HSE06@PBE gives a 2D slab of Sn4S5Se3 (No. 6) (1 layer) a calculated band gap of 1.7 eV. Measurements on bulk SnS1.25Se0.75 (alloy, P-3m1) find an optical gap of 1.71 eV (300 K, piezoreflectance).

SevenNet-0 (machine-learned potential) gives O substituting for N (ON) (site 4 of 5) in Sc2In2GaN5 (No. 8) (1 in 15) a substitution energy of -2.3 eV.

MACE-MPA-0 (machine-learned potential) predicts that the (10-10) face of 4H-Ag (No. 194) (7.4 Å film) has a surface energy of 0.7 J/m2. When Ag (Fm-3m) is measured, the mean surface energy is 1.13 J/m².

PBE+D3(BJ) gives HfZrSe3Te (No. 11) a volume of 25 Å³/atom.

GGA-PBEsol gives LaIrGe3 (No. 107) a density of states within about 0.2 eV of the Fermi level of 0.294 states/eV per atom.

HSE06@PBE gives the (100) surface of rutile GeO2 (P42/mnm) (4.5 Å film) a calculated band gap of 4.1 eV. Experimentally, bulk GeO2 (rutile, P42/mnm) has a band gap of 4.6 eV (single crystal, spectroscopic ellipsometry).

WC gives the neutral Si self-interstitial (Si_i) in NiSi2 (No. 225) (24-atom cell, Ni-rich) (remark: doubtful: it includes the strain energy of another functional's geometry) a defect formation energy of 4.8 eV.

DFT-LDA predicts that a 2D slab of Sn2SSe (No. 38) (3 layers) (remark: doubtful) has an electron affinity of 4.0 eV.